With DFT-PBEsol, we obtain for RuNi4Al5 (P4/mmm, No. 123) a B_0 of 180 GPa.

With HSE03+SOC, we obtain for the (0 0 1) face of CsAuTe (Pmma, No. 51) (7.3 Å thick film) a calculated band gap of 1.68 eV.

With RS-DDH, we obtain for Ni substituting for Bi in tetragonal zircon BiVO4 (I41/amd) (1 in 8) a calculated E_gap (HOMO-LUMO) of 1.524 eV, a net spin magnetisation per cell of 3 Bohr magnetons and a largest single-site spin moment (m_max) of 2.065 Bohr magnetons.

Calculations on Bi_W in SrWO4 (strontium tungstate) (C2/c, No. 15) (1/4 substitution) with DFT-r2SCAN yield a cell length a of 7.746 angstrom, a b-axis length of 11.79 angstrom, a c-axis length of 5.464 angstrom, an average distance from the dopant site to its 4 nearest neighbors of 2.004 angstrom and a change in cell volume per atom of 1.127 %.

Calculations on ZrVN2 (P4/mmm, No. 123) with HSEsol yield a largest single-site spin moment (m_max) of 1.888 Bohr magnetons.

With HISS, we obtain for the (0 1 0) face of Ni3Sb2As2 (P21/c, No. 14) (12.7 Å thick film) a WF of 5.01 eV.

Calculations on the (0 1 0) face of ordered Bi2S2.5Se0.5 (C2/m, No. 12) (4.0 Å thick film) with DFT (LDA) yield an E_vac − E_CBM of 4.43 eV.

With MACE-MPA-0 (machine-learned potential), we obtain for Sr2InGaO5 (Ima2) an average volume per atom of 15.1 Å3/atom.

Calculations on C_N (site 3 of 3) in ordered W0.2Mo0.8N (P-6m2, No. 187) (1/20 substitution) with DFT-r2SCAN yield a cell length a of 2.865 angstrom, a c-axis length of 14.23 angstrom, an average distance from the dopant site to its 6 nearest neighbors of 2.177 angstrom and a change in cell volume per atom of 0.110 %.

With LAK, we obtain for the (1 1 0) face of B3 lithium chloride (3.8 Å thick film) a valence band maximum below the vacuum level of 8.27 eV.

Calculations on BiInTe3 (Cm, No. 8) with SevenNet-l3i5+D3(BJ) (machine-learned potential) (remark: doubtful) yield an average volume per atom of 31.6 Å3/atom.

Calculations on a sheet of Nb3S4 (P-3m1) (1 layer) with vdW-DF yield a WF of 5.83 eV.

With vdW-DF3-opt1, we obtain for Al_Ta^{×} (site 2 of 2) in Ta2MoAlN2 (P21/m, No. 11) (calculated in a cell of 24 atoms) a near-Fermi-level density of states (DOS, window half-width ≈ 0.4 eV) of 0.263 states/eV per atom.

Calculations on the (10-10) face of Ca2Ag6Zn (P-3m1, No. 164) (10.1 Å thick film) with DFT-HSE06 yield a WF of 3.21 eV.

With SCAN, we obtain for Ta_Zn in chalcopyrite zinc tin arsenide (25% Ta-doped) a calculated E_gap (HOMO-LUMO) of 0.000 eV.

With DFT-r2SCAN, we obtain for the (1 0 0) face of SrNiGeN (P4/nmm, No. 129) (3.8 Å thick film) an average nearest-neighbor distance of 2.077 angstrom, a film thickness measured between the outermost atomic centers of 1.887 angstrom and a minimum distance between any two atoms of 1.787 angstrom.

With MS-PBEl, we obtain for L10 VIr (P4/mmm, No. 123) a near-Fermi-level density of states (DOS, window half-width ≈ 0.4 eV) of 1.021 states/eV per atom.

Calculations on Sn substituting for Al (site 1 of 3) in Co4CuAl5 (P4/mmm) (20% Sn) with DFT-r2SCAN yield a near-Fermi-level density of states (DOS, window half-width ≈ 0.4 eV) of 0.475 states/eV per atom.

With r2SCAN+D3(BJ)-ATM, we obtain for the (001) surface of CdHfF6 (Fm-3m) (8.4 Å film) a valence band maximum below the vacuum level of 10.33 eV.

Calculations on the (11-20) face of Pb3SnO6 (R-3, No. 148) (11.9 Å thick film) with DFT (LDA) (remark: doubtful: it includes the strain energy of another functional's geometry) yield a surface formation energy of 0.89 J m⁻².

With BLYP, we obtain for Fe substituting for Ge in Ba2GeSe4 (P21/m) (1 in 4) a net spin magnetisation per cell of 4 Bohr magnetons and a largest single-site spin moment (m_max) of 3.138 Bohr magnetons.

Experiment gives GaAl2N3 (alloy, P63mc) a band gap of 4.87 eV (film, optical transmittance and reflectance). Calculations on the (100) surface of GaAl2N3 (I-4m2) (7.8 Å film) with DFT-HSE06 yield a calculated minimum direct band gap of 3.498 eV.

With r2SCAN+rVV10, we obtain for Ga_P^{×} (next to 3 B) in GaB3N2P2 (Cm, No. 8) (32-atom supercell, elemental reference states) a formation energy of 1.35 eV.

Calculations on the (1 0 0) face of SrMgSi (Pnma, No. 62) (3.9 Å thick film) with DFT-PBEsol yield a surface formation energy of 0.93 J m⁻².